Compound, Space group, Case, experiment, Functional, Calculated electronic band gap [eV]
ordered In0.25Ga0.25Al0.5P, R3m, "(0001) biaxial strain, ε = -2%", -, DFT (PBE), 1.05
PtNiTe2 (platinum nickel telluride), R3m, "+2.25% (0001) biaxial strain, out-of-plane dimension fixed", -, DFT-LDA, 0.00
Na2Te (sodium telluride), Pnma, -, -, hybrid DFT (HSE06), 2.35
fluorite TiO2, Fm-3m, -, TiO2 (TiO2(B)): band gap = 3.0 eV (n-type), DFT (PBE), 1.14
Li2AuGe (lithium gold germanide), F-43m, +1.6% strain applied along the [001] axis, -, RPBE, 0.00
MnFe2Ni9 intermetallic, P4/mmm, "+3% (110) biaxial strain, out-of-plane dimension fixed", -, DFT (PBEsol), 0.00
Mn3Ni3AsP2, P-6, -, -, MS2, 0.00
ordered W0.5Mo0.5SSe, P-6m2, "(0001) biaxial strain, ε = +2%", "W0.5Mo0.5SSe (alloy, P63/mmc): optical gap = 1.74 eV (nanostructure, UV-Vis absorbance)", B3PW91, 0.99
HfSSe, P3m1, "(0001) biaxial strain, ε = +1.5%", -, r2SCAN+D3(BJ), 0.92
ordered Ta1.5Nb0.5O5, Pm, -, -, HSE06@PBE, 3.74
Sn2SiC, P-6m2, -, -, MS2, 0.00
Ag3Cu3Al2, Pm, -, -, PW91, 0.00
cubic double perovskite Ba2YNbO6, -, -, "band gap = 3.8 eV (powder, diffuse reflectance)", HSE06@PBE, 4.91
In2GaSb3 (indium gallium antimonide), Cc, "(010) biaxial strain, ε = +1%", -, DFT (PBE), 0.00
ordered CsBr0.5I0.5, P4/mmm, -, -, hybrid DFT (HSE06), 5.09
ordered In0.5Ga1.5O3, Cm, external pressure of 1.5 GPa, In0.5Ga1.5O3 (alloy): band gap = 4.55 eV (PLD film), DFT-LDA, 1.84